Calculated properties

formula	space group	case	functional	remark	result	observed
scandium yttrium aluminum oxide ScYAl2O6	P-3m1	-	SevenNet-0 (machine-learned potential)	-	C44 126.8 GPa	-
ordered Si0.5Ge0.5	R3m	-3% biaxial strain in the (11-20) plane	GFN1-xTB (tight binding)	-	E(ε) − E(0) 19.62 meV/atom; mean in-plane normal stress in the tension-positive convention -4.431 GPa	-
ordered Hf0.5Zr0.5SiO4	P2	-	r²SCAN	-	mean distance d_avg of the 6 nearest atoms from the Zr site 2.073 Å	-
L11 PtCu	R-3m	+2% uniaxial strain along [0001]	PBE	-	lattice parameter a 2.723 Å; lattice parameter c 13.26 Å; ρ 15.13 g/cc; nearest-neighbor distance averaged over all atoms 2.712 Å; minimum distance from Cu to its nearest neighbors 2.712 Å; largest Cu–ligand distance in the first coordination shell 2.723 Å	unstrained PtCu (L1_1 (rhombohedral, ordered), R-3m): a = 2.7, c = 12.9 Å; unstrained PtCu (rhombohedral mineral, R-3m): density = 15.63 g/cm³ (calculated from X-ray cell)
CsB2C6	Amm2	-	PBE	-	lattice parameter a 6.100 Å; b-axis length 5.100 Å; lattice parameter c 9.052 Å; ρ 2.673 g/cc; nearest-neighbor distance averaged over all atoms 1.661 Å; minimum distance from C to its nearest neighbors 1.420 Å	-
Fe2Ru3Ni3 intermetallic	Pmmm	-2.4% uniaxial strain along [010]	PBE	-	density of states within about 0.2 eV of the Fermi energy 1.077 states/eV per atom; spin polarisation of the electronic states near the Fermi level 1.04 %; largest local magnetic moment (spin contribution) 2.378 μ_B	-
MoTiN2	P-6m2	-	r²SCAN	-	ρ 7.311 g/cc; nearest-neighbor distance averaged over all atoms 2.142 Å; lattice parameter a 2.882 Å; lattice parameter c 5.426 Å; mean distance d_avg of the 6 nearest atoms from the Mo site 2.137 Å	-
barium cobalt aluminum oxide Ba2CoAlO5	Imma	-	r²SCAN	-	magnetization M 0.00 μ_B/atom	-
orthorhombic germanium monoselenide	-	-1.5% uniaxial strain along [001]	r2SCAN+rVV10	-	volume per atom 23.6 Å³ per atom	unstrained GeSe (Pnma): volume = 22.91 Å³/atom (diffraction)
ε-Cu3Sn	Pmmn	-0.75% biaxial strain in the (001) plane	RPBE	-	calculated energy gap 0.00 eV	unstrained Cu3Sn (Cmcm): band gap = 0 eV (metallic, no gap)
Pd6ZnBBi	P-6	-	r²SCAN	-	formation enthalpy -0.26 eV per atom	-
wurtzite lithium iodide	-	-	PBE	-	total (electronic + ionic) dielectric constant 5.2	LiI (Fm-3m): static permittivity = 16.85
cobalt nickel silicide Co3NiSi8	R-3m	-3% biaxial strain in the (0001) plane, other dimensions held	PBEsol	-	density of states within about 0.4 eV of the Fermi energy 0.244 states/eV per atom; E(ε) − E(0) 34.46 meV/atom; mean in-plane normal stress in the tension-positive convention -15.59 GPa	-
ordered In0.8Al0.2As	I-4m2	-1.6% uniaxial strain along [100]	PBE+D3	-	E(ε) − E(0) 1.676 meV/atom; uniaxial normal stress (compression negative) -1.227 GPa	-
Mg2CdZnTe4	P3m1	-	PET-OMAD-S+D3(BJ) (machine-learned potential)	-	C44 10.45 GPa; Hill-averaged Poisson ratio 0.364; polycrystalline longitudinal sound velocity 3.478 km/s; transverse elastic wave velocity in the polycrystal 1.610 km/s; Debye temperature from elastic wave velocities 171.9 K	-
ordered In0.25Ga0.25Al0.5N	Pm	-	PBE	-	calculated direct band gap 1.578 eV	-
Ga2AlAs3	Imm2	-0.8% biaxial strain in the (001) plane	PBEsol	-	largest Al–ligand distance in the first coordination shell 2.454 Å; (001) out-of-plane strain 0.768 %	-
HgZnSTe	R3m	-	PET-MAD-S 1.6 (machine-learned potential)	without LO-TO splitting	highest Γ-point phonon frequency 288 cm-1	-
TaRuNiAl intermetallic	P4mm	-	PBE	-	density of states within about 0.2 eV of the Fermi energy 0.876 states/eV per atom; mean magnitude of the group velocity on the Fermi surface 3.121 10⁵ m/s	-
ordered WGe0.2Si1.8	Imm2	-	PET-OMAD-S (machine-learned potential)	-	B_0 212 GPa	-
aluminum monosulfide	I4/mcm	at 2 GPa	r²SCAN	-	lattice parameter a 7.484 Å; lattice parameter c 5.702 Å; ρ 2.456 g/cc; nearest-neighbor distance averaged over all atoms 2.395 Å; mean radius of the first coordination shell around the aluminum site 3.043 Å	-
bismuth gallium nitride BiGaN2	P3m1	-	PBE	-	volume per atom 16.9 Å³ per atom	-
ordered Mg0.25Zn0.75O	Amm2	-	PBE	-	average electron effective mass 0.22 mₑ	-
MnHgPI	P3m1	-	PET-OMat-S (machine-learned potential)	without LO-TO splitting	highest Γ-point phonon frequency 267 cm-1	-
AuSn	Pnma	-	r²SCAN	-	density of states within about 0.2 eV of the Fermi energy 0.398 states/eV per atom	-
ordered Ge0.5Sn0.5O2	Cmmm	-	GW (G₀W₀@PBE)	-	calculated energy gap 2.50 eV	-
cadmium zinc oxide CdZn2O3	P3m1	-	r²SCAN	-	formation enthalpy -1.45 eV per atom	-
ordered Hf0.5Zr0.5GeO4	I-4	-	revTPSS	-	average electron effective mass 0.76 mₑ	-
barium hafnium tin oxide Ba3HfSn2O9	P4/mmm	-3% biaxial strain in the (001) plane	PET-OMat-S (machine-learned potential)	-	volume per atom 14.1 Å³ per atom	-
Sc3Ta3Cd2 intermetallic	P-4m2	-	PET-OMat-S (machine-learned potential)	-	VRH shear modulus G 36.46 GPa; modulus of elasticity (Hill average) 96.85 GPa; C11 123.5 GPa; C12 79.54 GPa; C13 79.28 GPa; C33 122.4 GPa	-
gold thallium selenide AuTlSe2	I-4m2	-	LDA	-	density of states within about 0.2 eV of the Fermi energy 0.648 states/eV per atom; mean magnitude of the group velocity on the Fermi surface 4.681 10⁵ m/s	-
Cs2IrCl3I3	R3m	-	PW91	-	magnetization M 0.11 μ_B/atom	-